Compound & Symmetry & Case & Functional & Remark & Result & lab value \\
\hline
MgGd₂Ge₂ & P4/mbm & under biaxial strain of -0.5% in the (100) plane & DFT (PBEsol) & - & lattice constant c 4.202 Å; mass density 7.280 g/cm^3; average nearest-neighbor distance 2.753 Å; minimum distance from Gd to its nearest neighbors 2.938 Å; longest Gd bond length in the first coordination shell 3.789 Å; relative change in the (100) interplanar spacing 0.378 % & unstrained MgGd2Ge2 (P4/mbm): a = 7.29, c = 4.28 Å (X-ray diffraction) \\
PdNiGe & P3m1 & - & AM05 & doubtful: it includes the strain energy of another functional's geometry & ΔE_f -0.30 eV atom⁻¹ & - \\